Calculated properties

At the r2SCAN+rVV10 shifted to the HSE06 gap level, C8H24Ge4MnN2S10 (No. 82) shows a static refractive index n(0) of 1.98, an ion-clamped dielectric constant of 3.90, an optical constant n at 589 nm of 2.04, a long-wavelength birefringence of 0.018, a birefringence Δn at 589 nm of 0.018 and a constringence of 20. At the r2SCAN shifted to the HSE06 gap level, AsPO5 (No. 19) shows a static refractive index n(0) of 1.73, an ion-clamped dielectric constant of 2.99, an optical constant n at 589 nm of 1.75, a long-wavelength birefringence of 0.011, a birefringence Δn at 589 nm of 0.011 and a constringence of 55. At the r2SCAN shifted to the HSE06 gap level, berlinite (AlPO4) (P3121) shows a static refractive index n(0) of 1.51, an ion-clamped dielectric constant of 2.29, an optical constant n at 589 nm of 1.52, a long-wavelength birefringence of 0.003, a birefringence Δn at 589 nm of 0.004 and a constringence of 92. In experiments on it, the refractive index is 1.529 (berlinite, hexagonal, at 589 nm) and the electronic permittivity is 2.32 (in the basal plane, optical value quoted from Weber's handbook). According to r2SCAN+rVV10 shifted to the HSE06 gap, ordered Rb0.5K0.5FeSe2 (No. 5) has a static refractive index n(0) of 2.41, an ion-clamped dielectric constant of 5.79, an optical constant n at 589 nm of 2.82, a long-wavelength birefringence of 0.248, a birefringence Δn at 589 nm of 0.430 and an energy at which direct absorption first reaches 1 per micrometre of 2.25 eV. At the r2SCAN shifted to the HSE06 gap level, La4Ti5O2S12 (No. 38) shows a static refractive index n(0) of 3.07, an ion-clamped dielectric constant of 9.43, an optical constant n at 589 nm of 2.70, a long-wavelength birefringence of 0.208, a birefringence Δn at 589 nm of 0.150 and an energy at which direct absorption first reaches 1 per micrometre of 1.21 eV. According to r2SCAN+U+rVV10 shifted to the HSE06 gap, Rb3Mn2Br7 (No. 139) has a static refractive index n(0) of 1.80, an ion-clamped dielectric constant of 3.23, an optical constant n at 589 nm of 1.84, a long-wavelength birefringence of 0.004, a birefringence Δn at 589 nm of 0.005 and a constringence of 28. According to r2SCAN+rVV10 shifted to the HSE06 gap, K2Hg2PtCl8 (No. 12) has a static refractive index n(0) of 1.89, an ion-clamped dielectric constant of 3.58, an optical constant n at 589 nm of 1.94, a long-wavelength birefringence of 0.195, a birefringence Δn at 589 nm of 0.204 and a constringence of 25. At the r2SCAN+rVV10 shifted to the HSE06 gap level, Rb2ZrBr4Cl2 (No. 139) shows a static refractive index n(0) of 1.87, an ion-clamped dielectric constant of 3.49, an optical constant n at 589 nm of 1.93, a long-wavelength birefringence of 0.045, a birefringence Δn at 589 nm of 0.058 and a constringence of 19.